Simulation summary

We ran r²SCAN on ZrS2 in Pnma and found that its ΔEf is -1.67 eV per atom. As measured, ZrS2 (P-3m1) has a formation enthalpy of -576.9 kJ/mol (at 298 K).

When Al1 Ga2 In1 S6 in R3 is calculated with GGA-PBEsol, the calculated band gap is 0.91 eV.

We ran PBE+D3(BJ) on a Bi_Te center in trigonal Te in P3121 (1 in 27) and found that its ⟨dNN⟩ (dopant site, 2-fold coordination) is 2.995 angstrom.

We ran GGA-PBEsol on Ca2 Cl2 Cu1 O2 in I4/mmm and found that its volume is 15.6 Å^3/atom. Experimentally, it has a volume of 15.99 Å³/atom (diffraction).

When a sheet of InGaSeTe in R3m (2 layers) is calculated with PBE+D3 (remark: doubtful), the ionization potential is 4.81 eV.

We ran r²SCAN on As1 In3 P2 (11-20) in P3m1 (8.4 Å film) and found that its calculated minimum direct band gap is 1.457 eV.

We ran PBE+D3(BJ) on a two-dimensional (2D) nanosheet of Mo1 S3 Se1 W1 in Cm (1 layer) and found that its cleaving energy is 0.56 J/m².

We ran PET-OMat-S (machine-learned potential) on zincblende SiGe and found that its G_VRH is 53.16 GPa, its Hill-averaged Young's modulus is 128.1 GPa, its ΔH_mix from the Fd-3m end members Ge and Si is 25.58 meV/atom, its Poisson's ratio (Voigt–Reuss–Hill average) is 0.205, its longitudinal wave velocity of the polycrystalline aggregate is 6.133 km s⁻¹ and its speed of sound (shear waves, polycrystal) is 3.736 km s⁻¹.